A Cu-on-Ni substitution (CuNi) in tetragonal Sr2NiMoO6 (space group I4/m) (on 1 of 4 sublattice sites) was studied in DFT-PBEsol, where its a-axis length equals 5.473 Å, its lattice parameter c equals 7.948 Å, its average distance from the dopant site to its 6 nearest neighbors equals 2.044 Å and its relative change in mean atomic volume equals 0.354 %. An As-on-Se substitution (AsSe) (next to 4 Mg and 2 Zn) in tetragonal MgZnSe2 (space group P4/mmm) (on 1 of 16 sublattice sites) was studied in revPBE, where its D(E) averaged from about 0.4 eV below to about 0.4 eV above EF equals 0.203 states/eV per atom. Within PBE+D3(BJ), a sheet of monoclinic TiSnS4 (space group P2/m) (2 layers thick) (remark: doubtful) is found to have a D(E) averaged from about 0.2 eV below to about 0.2 eV above EF of 0.131 states/eV per atom. Within DFT-PBE, monoclinic SnGe3SeSTe2 (space group Pm) is found to have a crystal density of 5.452 g cm⁻³, an average nearest-neighbor distance ⟨dNN⟩ of 2.690 Å, an a-axis length of 6.095 Å, a b-axis lattice constant of 4.122 Å, a lattice parameter c of 8.601 Å and an interaxial angle β in the conventional cell of 97.78 °. When CdO (Fm-3m) is measured, the volume is 12.95 Å³/atom (diffraction). monteponite (CdO) was studied in AM05, where its volume equals 13.1 Å³/atom. Within DFT-PBEsol, tetragonal Sc2GaN3 (space group I4/mmm) is found to have a hole effective mass (harmonic mean over directions) of 0.338 mₑ. A Sn-on-P substitution (SnP) (site 2 of 3) in monoclinic Nb4AsP3 (space group Cm) (+1% biaxial strain in the (001) plane ({101} in the parent tetragonal cell), 1/9 doping) was studied in DFT (LDA), where its D(E) averaged from about 0.4 eV below to about 0.4 eV above EF equals 0.342 states/eV per atom. A neutral Sn vacancy in SnSi2O6 (space group C2) (36-atom cell) was studied in DFT-PBEsol, where its mean outward relaxation of the nearest neighbours around the defect equals 0.047 Å and its largest displacement magnitude among host-lattice atoms equals 0.279 Å. A (100)-oriented surface of monoclinic MoP2 (space group C2/m) (thickness t = 11.1 Å) was studied in DFT-PBE (remark: doubtful: it includes the strain energy of another functional's geometry), where its surface energy equals 1.52 J m⁻². Within DFT (r2SCAN), the (11-20) surface of Li5Al4 (space group P-3m1) (4.5 Å film) (remark: doubtful: it includes the strain energy of another functional's geometry) is found to have a surface energy of 0.74 J m⁻². The neutral Ta self-interstitial (Ta_{i}) in hexagonal Zr2TaC (space group P63/mmc) (relative to the pure elements, supercell of 32 atoms) was studied in PET-OMAD-S (machine-learned potential), where its ΔEf equals 2.20 eV. Within PBE+D3, cubic LaB12 (space group Fm-3m) is found to have a formation energy of -0.19 eV atom⁻¹.